Simulation summary

ordered Sn₀.₅Si₀.₅O₂ (space group Fmmm)
functional: rigid-ion Morse (force field)
remark: without LO-TO splitting
highest Γ-point phonon frequency: 1006 cm⁻¹

Ti₃GeO₈ (space group P2/m)
functional: DFT (PBE)
calculated direct gap Eg,dir: 1.600 eV

BaHg (space group Pm3̄m), -1% biaxial strain in the (001) plane
functional: DFT (PBE)
remark: without LO-TO splitting
highest Γ-point phonon frequency: 69 cm⁻¹

Si₂CO₆ (space group C2)
functional: DFT (PBEsol)
formation enthalpy: -2.2 eV/atom

GeBi₄Te₇ (space group P3̄m1), -0.75% uniaxial strain along [1-100]
functional: GFN1-xTB (tight binding)
atomic volume: 29 A^3/atom

Mg3ZnO4 (space group R-3m)
functional: PBE0
calculated direct gap Eg,dir: 5.888 eV

Fe₂GaAs (space group P2₁), -1% biaxial strain in the (001) plane
functional: MACE-MPA-0 (machine-learned potential)
atomic volume: 13 A^3/atom

LiAuTe (space group Fddd)
functional: DFT-LDA
directional harmonic mean hole mass ⟨1/mh*⟩⁻¹: 0.582 m0

GaBAs₂ (space group R3m), at 6 GPa
functional: HSE06@PBE
calculated direct gap Eg,dir: 1.086 eV

PdCoSi₂ (space group P2₁/m)
functional: DFT (PBE)
mean density of states in a window of roughly ±0.2 eV centred on EF: 0.324 states/eV per atom

C15 ScAl₂ (space group Fd3̄m)
functional: WC
mean density of states in a window of roughly ±0.2 eV centred on EF: 0.614 states/eV per atom

gallium nitride (GaN), +1% biaxial strain in the (0001) plane
functional: DFT (PBEsol)
remark: without LO-TO splitting
highest Γ-point phonon frequency: 669 cm⁻¹
measured: unstrained GaN (P63mc): highest zone-centre phonon = 692 cm⁻¹ (300 K, inelastic x-ray scattering)

HfNbO₄ (space group C2/m)
functional: LAK
calculated direct gap Eg,dir: 0.653 eV

AlB3N4 (space group P-6m2)
functional: PBE+D3(BJ)
unit-cell parameter a: 2.704 Å
lattice parameter c: 13.07 Å
D_calc: 2.316 g/cm^3
mean nearest-neighbour distance: 1.561 Å
smallest first-neighbour distance of nitrogen: 1.561 Å
distance from nitrogen to the furthest atom in its first coordination sphere: 1.561 Å

baddeleyite titanium dioxide
functional: DFT (PBE)
formation enthalpy: -3.0 eV/atom
measured: TiO2 (phase not stated): formation enthalpy = -3.264 eV/atom (298 K)

LuNbP2I2 (space group Pm)
functional: PBE+D3(BJ)
smallest first-neighbour distance of iodine: 2.981 Å
distance from iodine to the furthest atom in its first coordination sphere: 3.116 Å

Pb₃ZrTi₂O₉ (space group P4/mmm)
functional: PBE0
calculated direct gap Eg,dir: 3.760 eV

ZrSnS₂Se₂ (space group Cm), +1.2% biaxial strain in the (100) plane
functional: DFT (PBE)
remark: doubtful
mean density of states in a window of roughly ±0.2 eV centred on EF: 0.159 states/eV per atom

TiZn₂Ge (space group P4/mmm)
functional: DFT (PBE)
mean density of states in a window of roughly ±0.2 eV centred on EF: 0.367 states/eV per atom
Fermi velocity averaged over the Fermi surface: 5.748 10⁵ m/s

Al3PAsSb (space group Cm)
functional: DFT (PBEsol)
remark: doubtful
directional harmonic mean hole mass ⟨1/mh*⟩⁻¹: 0.406 m0

Cd₂VAsO₇ (space group C2/m), C2/m order with 100% unlike pairs
functional: r2SCAN meta-GGA
remark: doubtful: it includes the strain energy of another functional's geometry
ΔE relative to the Cm configuration: -0.676 meV/atom

Sc₂Ni₁₂P₇ (space group P6̄)
functional: DFT (PBE)
maximum spin magnetic moment on a single atom: 0.000 μB

ordered Mg₀.₅Zn₀.₅O (space group Pmn2₁)
functional: DFT (PBE)
D_calc: 4.115 g/cm^3
mean nearest-neighbour distance: 1.990 Å

moncheite (platinum ditelluride)
functional: optB88-vdW
remark: doubtful: it relaxed to a cell whose proportions differ from the given one's by over 8%
atomic volume: 27 A^3/atom
measured: volume = 24.43 Å³/atom (diffraction)